* ordered SrTe0.25S0.75 in No. 221: DFT (PBEsol) density 4.069 g/cm³, mean distance to the nearest neighbour 3.083 Å, lattice constant a 6.166 Å, mean distance from S to its 6 nearest neighbours 3.083 Å, mean distance from Te to its 6 nearest neighbours 3.083 Å
* A15 V3Ir: DFT (PBEsol) density 10.83 g/cm³, mean distance to the nearest neighbour 2.434 Å, lattice constant a 4.729 Å, mean distance from the Ir site to its 12 nearest neighbours 2.644 Å [experimental value: a = 4.79 Å (A15)]
* Si1 Sr1 in No. 63: DFT (PBEsol) density 3.594 g/cm³, mean distance to the nearest neighbour 2.843 Å, lattice constant a 4.743 Å, lattice constant b 11.27 Å, lattice constant c 4.003 Å, mean distance from the Sr site to its 15 nearest neighbours 3.612 Å [experimental value: density 3.49 g/cm³ (X-ray), a = 4.83, b = 11.33, c = 4.04 Å (diffraction, on the paper's own axes)]
* In2 N3 Sc1 in No. 164: DFT (PBEsol) density 7.238 g/cm³, mean distance to the nearest neighbour 2.284 Å, lattice constant a 3.263 Å, lattice constant c 7.879 Å, mean distance from the Sc site to its 6 nearest neighbours 2.249 Å
* LaRu2 in P6/mmm: DFT (r2SCAN) density 8.294 g/cm³, mean distance to the nearest neighbour 2.702 Å, lattice constant a 4.151 Å, lattice constant c 4.576 Å, mean distance from the Ru site to its 3 nearest neighbours 2.397 Å
* C4 Ta1 Ti3 in No. 221: DFT (PBEsol) density 7.580 g/cm³, mean distance to the nearest neighbour 2.169 Å, lattice constant a 4.338 Å, mean distance from Ta to its 6 nearest neighbours 2.169 Å, mean distance from Ti to its 6 nearest neighbours 2.169 Å
* Cu2 Ni1 Ru1 in No. 139: DFT (PBEsol) density 10.11 g/cm³, mean distance to the nearest neighbour 2.540 Å, lattice constant a 3.592 Å, lattice constant c 7.304 Å, mean distance from the Ru site to its 12 nearest neighbours 2.554 Å
* Mg4H5F3 in Imm2: DFT (PBEsol) density 2.112 g/cm³, mean distance to the nearest neighbour 1.949 Å, lattice constant a 6.058 Å, lattice constant b 6.340 Å, lattice constant c 6.521 Å, mean distance from F to its 3 nearest neighbours 1.990 Å
* A15 V3Sn in Pm-3n: DFT (r2SCAN) density 7.502 g/cm³, mean distance to the nearest neighbour 2.540 Å, lattice constant a 4.935 Å, mean distance from the V site to its 14 nearest neighbours 2.868 Å [experimental value: a = 4.958 Å (diffraction)]
* antifluorite Rb2S in No. 225: DFT (r2SCAN) density 2.870 g/cm³, mean distance to the nearest neighbour 3.366 Å, lattice constant a 7.774 Å, mean distance from the S site to its 8 nearest neighbours 3.366 Å [experimental value: density 2.912 g/cm³ (given as specific gravity), a = 7.65 Å]
* Ag3 Pt1 in No. 221: DFT (PBEsol) density 13.37 g/cm³, mean distance to the nearest neighbour 2.835 Å, lattice constant a 4.009 Å, mean distance from Pt to its 12 nearest neighbours 2.835 Å, mean distance from Ag to its 12 nearest neighbours 2.835 Å
* Ge1 Na1 Zn1 in No. 129: DFT (PBEsol) density 4.485 g/cm³, mean distance to the nearest neighbour 2.726 Å, lattice constant a 3.982 Å, lattice constant c 7.519 Å, mean distance from the Zn site to its 8 nearest neighbours 2.700 Å
* ilmenite MgSnO3: DFT (PBEsol) density 5.592 g/cm³, mean distance to the nearest neighbour 2.045 Å, lattice constant a 5.279 Å, lattice constant c 14.10 Å, mean distance from Sn to its 6 nearest neighbours 2.090 Å [experimental value: a = 5.25, c = 14.09 Å (ilmenite, X-ray diffraction)]
* C40 VSi2 in No. 181: DFT (PBEsol) density 4.760 g/cm³, mean distance to the nearest neighbour 2.471 Å, lattice constant a 4.526 Å, lattice constant c 6.318 Å, mean distance from the V site to its 10 nearest neighbours 2.562 Å [experimental value: density 4.71 g/cm³ (C40, calculated from X-ray cell), a = 4.562 Å (hexagonal)]
* B1 CsH: DFT (PBEsol) density 3.627 g/cm³, mean distance to the nearest neighbour 3.130 Å, lattice constant a 6.259 Å, mean distance from the Cs site to its 6 nearest neighbours 3.130 Å [experimental value: density 3.4 g/cm³ (298 K), a = 6.39 Å (powder, 300 K)]
* TaW in P4/mmm, 3 + 3 superlattice: DFT (PBEsol) density 18.31 g/cm³, mean distance to the nearest neighbour 2.768 Å, lattice constant a 3.199 Å, lattice constant c 9.701 Å, mean distance from W to its 8 nearest neighbours 2.754 Å, mean distance from Ta to its 8 nearest neighbours 2.807 Å
* Ca3 N1 Si1 in No. 221: DFT (PBEsol) density 2.526 g/cm³, mean distance to the nearest neighbour 2.568 Å, lattice constant a 4.743 Å, mean distance from the Si site to its 12 nearest neighbours 3.354 Å
* Hf1 N3 Ti2 in No. 139: DFT (PBEsol) density 8.633 g/cm³, mean distance to the nearest neighbour 2.087 Å, lattice constant a 3.060 Å, lattice constant c 12.99 Å, mean distance from the Ti site to its 6 nearest neighbours 2.162 Å
* Cd1 N1 Ti3 in No. 221: DFT (PBEsol) density 6.342 g/cm³, mean distance to the nearest neighbour 2.239 Å, lattice constant a 4.135 Å, mean distance from the Ti site to its 2 nearest neighbours 2.067 Å
* cubic ZnTe, biaxially strained by +1.5% in the (001) plane: DFT (PBEsol) density 5.677 g/cm³, mean distance to the nearest neighbour 2.637 Å, shortest distance from Te to its first shell of neighbours 2.637 Å, longest distance from Te to its first shell of neighbours 2.637 Å, strain normal to the (001) plane -1.734 % [experimental value: unstrained ZnTe (cubic, F-43m): density 5.72 g/cm³ (298 K)]
* C1 Si1 in No. 44: DFT (PBEsol) density 2.956 g/cm³, mean distance to the nearest neighbour 1.741 Å, lattice constant a 3.067 Å, lattice constant b 5.645 Å, lattice constant c 5.203 Å, mean distance from the C site to its 4 nearest neighbours 1.830 Å [experimental value: C1 Si1 (6H, P63mc): density 3.211 g/cm³ (300 K)]
* CsCl-type MgAg, biaxially strained by +3% in the (001) plane: DFT (PBEsol) (remark: doubtful: the k-mesh, or the interpolation on it, may be too coarse) density 6.035 g/cm³, mean distance to the nearest neighbour 2.872 Å, shortest distance from Mg to its first shell of neighbours 2.872 Å, longest distance from Mg to its first shell of neighbours 2.872 Å, strain normal to the (001) plane -3.231 % [experimental value: unstrained MgAg (beta', Pm-3m): density 6.089 g/cm³ (single crystal, 150 K)]
* MgZn3Se4 in P-43m: DFT (PBEsol) density 4.776 g/cm³, mean distance to the nearest neighbour 2.463 Å, lattice constant a 5.713 Å, mean distance from Zn to its 4 nearest neighbours 2.452 Å, mean distance from Mg to its 4 nearest neighbours 2.542 Å
* zinc-blende BeS, +1% [110] uniaxial strain: DFT (PBEsol) density 2.398 g/cm³, mean distance to the nearest neighbour 2.095 Å, shortest distance from Be to its first shell of neighbours 2.095 Å, longest distance from Be to its first shell of neighbours 2.102 Å, mean transverse strain -0.210 % [experimental value: unstrained BeS (cubic, F-43m): density 2.36 g/cm³ (298 K)]
* antiperovskite Ni3InN: DFT (PBEsol) density 9.091 g/cm³, mean distance to the nearest neighbour 2.068 Å, lattice constant a 3.819 Å, mean distance from the In site to its 12 nearest neighbours 2.700 Å [experimental value: a = 3.845 Å (powder diffraction)]
* Hg4SeS3 in P-43m: DFT (PBEsol) density 7.695 g/cm³, mean distance to the nearest neighbour 2.568 Å, lattice constant a 5.953 Å, mean distance from S to its 4 nearest neighbours 2.557 Å, mean distance from Se to its 4 nearest neighbours 2.641 Å
* Heusler YAu2In in No. 225: DFT (PBEsol) density 12.18 g/cm³, mean distance to the nearest neighbour 2.980 Å, lattice constant a 6.882 Å, mean distance from the Au site to its 8 nearest neighbours 2.980 Å [experimental value: a = 6.905 Å (diffraction)]
* In2 Pt1 in No. 225: DFT (PBEsol) density 10.89 g/cm³, mean distance to the nearest neighbour 2.760 Å, lattice constant a 6.374 Å, mean distance from the In site to its 4 nearest neighbours 2.760 Å [experimental value: density 10.94 g/cm³ (damiaoite), a = 6.366 Å (cubic)]
* RuB2 in Fddd: DFT (PBEsol) density 7.750 g/cm³, mean distance to the nearest neighbour 2.018 Å, lattice constant a 3.965 Å, lattice constant b 6.640 Å, lattice constant c 7.988 Å, mean distance from the B site to its 10 nearest neighbours 2.295 Å [experimental value: RuB2 (Pmmn): density 7.567 g/cm³ (X-ray)]
* Cs2 F6 Ge1 in No. 225: DFT (r2SCAN) density 4.181 g/cm³, mean distance to the nearest neighbour 2.121 Å, lattice constant a 8.957 Å, mean distance from the Ge site to its 6 nearest neighbours 1.814 Å [experimental value: density 4.1 g/cm³ (298 K), a = 9.01 Å (K2PtCl6 type (J1_1))]
* PbSb2O6-type CaSb2O6: DFT (PBEsol) density 5.215 g/cm³, mean distance to the nearest neighbour 2.048 Å, lattice constant a 5.270 Å, lattice constant c 5.025 Å, mean distance from the Ca site to its 6 nearest neighbours 2.395 Å [experimental value: a = 5.23, c = 5.02 Å (PbSb2O6 type)]
* L12 Au3Pd in Pm-3m: DFT (PBEsol) density 17.73 g/cm³, mean distance to the nearest neighbour 2.848 Å, lattice constant a 4.027 Å, mean distance from the Pd site to its 12 nearest neighbours 2.848 Å